Formula & Symmetry & System & observed & Method & Remark & Result \\
\hline
YB6 & Pm-3m & - & - & GGA-PBEsol & - & elastic stiffness c33 473 GPa; elastic stiffness c44 31.9 GPa; elastic stiffness c66 31.9 GPa \\
BiPS4 & Ibca & on the r2SCAN+rVV10 structure & - & G0W0@HSE06 & - & calculated energy band gap 2.66 eV \\
hexagonal La2O3 & P-3m1 & - & bulk modulus 113 GPa (powder, high-pressure equation of state) & vdW-DF2, Reuss's bound, as under hydrostatic pressure & - & bulk modulus B 103 GPa \\
wurtz-stannite Cu2MgS4Si & - & - & a = 7.563, b = 6.448, c = 6.179 Å (single crystal, single-crystal X-ray diffraction, on the paper's own axes) & B3LYP & - & a-axis length 7.647 Å; cell parameter along the b axis 6.583 Å; lattice parameter c 6.285 Å \\
CaO5SiSn & C2/c & - & - & r²SCAN0 & - & calculated energy band gap 6.74 eV \\
BaCu2GeS4 & P3121 & - & BaCu2GeS4 (P31): volume 21.65 Å³/atom (diffraction) & r²SCAN & - & average volume per atom 21.6 Å^3/atom \\
Ce3Al & P63/mmc & - & formation enthalpy -22 kcal/mol (298 K) & vdW-DF-cx & - & formation energy from the elements -0.12 eV atom⁻¹ \\
Rh2SnTi & I4/mmm & - & - & r²SCAN0 & - & average volume per atom 15.2 Å^3/atom \\
sanmartinite (O4WZn) & - & - & refractive index 2.19 (single crystal, at 633 nm) & r²SCAN+D3 & of the electrons alone, at long wavelengths & refractive index (RI) 2.22; birefringence Δn 0.157 \\
Cu & Fm-3m & - & a = 3.608 Å & rev-vdW-DF2 & - & a-axis length 3.608 Å \\
B2O10Pb4S & P21/c & on the r2SCAN structure & band gap 4.03 eV (monoclinic) & G0W0@PBE & - & calculated energy band gap 4.78 eV \\
zinc-blende CdSe & - & - & CdSe (P63mc): bulk modulus 53.2 GPa (ultrasonics) & PBE0 & - & bulk modulus B 51 GPa \\
rock-salt SeSr & Fm-3m & - & smallest direct gap 4.47 eV (NaCl type, single crystal, 2 K, direct gap at X point) & PBE0 & - & calculated smallest direct gap 4.42 eV \\
monoclinic WO2 & P21/c & - & - & AM05 & - & site-resolved spin magnetic moment of W 0.00 μ_B \\
RhSn2 & I4/mcm & - & a = 6.411, c = 5.654 Å (CuAl2 type) & OFR2 & - & a-axis length 6.401 Å; lattice parameter c 5.691 Å \\
GeMnO3 & Pbca & - & volume 12.07 Å³/atom (diffraction) & LAK & - & average volume per atom 12.6 Å^3/atom \\